Simulation summary

rSCAN predicts that the wurtzite boron phosphide (10-10) surface (16.5 Å slab) has an electron affinity of 4.5 eV. PBE+D3 predicts that P substituting for C in a sheet of C (3.12% P) has an electron affinity of 4.3 eV. rev-vdW-DF2 gives the SnPbSSe (11-20) surface (space group R3m) (8.4 Å slab) (remark: doubtful: it includes the strain energy of another functional's geometry) a surface energy σ of 0.4 J/m^2. r2SCAN predicts that In substituting for Ge (site 1 of 12) in Ge3C (space group Cm) (1 in 36) has a ΔE_sub of -1.1 eV. LDA gives the orthorhombic platinum silicide (010) surface (3.6 Å slab) a surface energy σ of 1.5 J/m^2. PET-OMat-S (machine-learned potential) gives LiFeN (space group P63mc) a formation enthalpy of -0.3 eV atom⁻¹. GW (G0W0 from PBE) gives rock-salt zinc(II) oxide (space group Fm-3m) a computed band gap E_g of 2.4 eV. In the lab, ZnO (P63mc) shows a band gap of 3.2 eV (bulk). PBE gives the HgK4P2 (11-20) surface (space group R-3m) (11.2 Å slab) an electron affinity of 2.0 eV. r2SCAN+rVV10 gives ordered NiGe0.5Si0.5 (space group Pmc21) an electronic DOS in a window of about ±0.2 eV centered on the Fermi energy of 0.285 states/eV per atom. PET-OMat-S (machine-learned potential) gives MoW5 (space group Cmmm) a formation enthalpy of 0.0 eV atom⁻¹. RPBE gives Sc3Al2GaN6 (space group C2/m) (remark: doubtful: it includes the strain energy of another functional's geometry) a formation enthalpy of -1.3 eV atom⁻¹. RPBE predicts that a 2D form of VSSe (space group P3m1) (3 ML) has a WF of 4.8 eV. PBE predicts that neutral antisite gallium on the tellurium sublattice in Ga2CaGeTe (space group P63mc) (supercell of 30 atoms) has an average outward displacement of the defect's nearest neighbors of -0.363 Å and a maximum host-atom displacement of 0.363 Å. PBE gives a neutral calcium vacancy in Ca2NF (calcium nitride fluoride) (space group R-3m) (supercell of 28 atoms) a cell spin magnetic moment of 2 μ_B and a largest atomic spin magnetic moment of 0.450 μ_B. MACE-MPA-0 (machine-learned potential) predicts that SnHfZrSr3O9 (space group Amm2) has a highest Γ-point phonon frequency of the simulation cell of 780.0 cm⁻¹. PBEsol predicts that the Pb4TeSSe2 (100) surface (space group I4/mmm) (6.2 Å slab) has a surface energy σ of 0.2 J/m^2. r2SCAN+D3(BJ) gives a 2D form of ordered In0.5Ga0.5S (space group P63mc) (1-layer-thick film) a mean nearest-neighbour distance of 2.430 Å, a thickness d from the bottommost to the topmost atom of 4.896 Å and an a-axis lattice constant of 3.713 Å. HSE06@PBE predicts that the PbCl2-type barium fluoride (010) surface (8.2 Å slab) has a computed band gap E_g of 7.8 eV. In experiments on bulk BaF2 (phase not stated), the band gap is 10.75 eV (4.2 K, direct, from n = 1, 2 exciton series extrapolation, exciton series in ε2). PBEsol gives the (100) surface of Ga4AlP5 (space group I-4m2) (3.9 Å film) a computed band gap E_g of 1.8 eV. r2SCAN+rVV10+SOC gives Mo3VTe5S3 (space group Pm) (remark: doubtful: it includes the strain energy of another functional's geometry) a mixing energy relative to VMo3Te8 and VMo3S8 in the Pm structure of 10.93 meV atom⁻¹. PBEsol predicts that Bi4Gd2O8ICl (space group I4/mmm) has a volume per atom of 18 A^3/atom. PET-OMAD-S (machine-learned potential) gives 4H-germanium (space group P63/mmc) a volume per atom of 23 A^3/atom. As measured, Ge (Fd-3m) has a volume of 22.64 Å³/atom (298 K, diffraction). PET-MAD-S 1.6+D3(BJ) (machine-learned potential) predicts that the GaIn2As3 (100) surface (space group Imm2) (6.4 Å slab) has a surface energy σ of 0.8 J/m^2. LDA gives a neutral Pt-on-Ga antisite (5-fold site) in YPtGa3 (space group I-4m2) (25-atom cell) an electronic DOS in a window of about ±0.4 eV centered on the Fermi energy of 0.432 states/eV per atom. MACE-MPA-0 (machine-learned potential) predicts that the Al2AgNi (11-20) surface (space group R3m) (4.3 Å slab) has a surface energy σ of 1.1 J/m^2. rev-vdW-DF2 predicts that W2NbS6 (space group Cm) (remark: doubtful: it includes the strain energy of another functional's geometry) has a formation enthalpy of -1.1 eV atom⁻¹. PBEsol gives In2GaSb2Bi (space group Imm2) (remark: without LO-TO splitting) a highest Γ-point phonon frequency of 195 cm⁻¹. HSE06 gives rock-salt lead(II) selenide a computed minimum vertical band gap of 0.896 eV. When it is measured, the smallest direct gap is 0.29 eV (rocksalt, 300 K). LAK predicts that the gamma-triphosphorus pentanitride (100) surface (6.5 Å slab) has a WF of 6.8 eV. PBEsol predicts that the Ru2ZrHfSb2 (11-20) surface (space group R3m) (8.8 Å slab) has a surface energy σ of 1.6 J/m^2. PBEsol predicts that RbMg4LuSb4 (space group P2/m) has a volume per atom of 29 A^3/atom. PBEsol gives the (110) surface of HfCoSi (space group F-43m) (6.1 Å film) a surface energy σ of 2.0 J/m^2.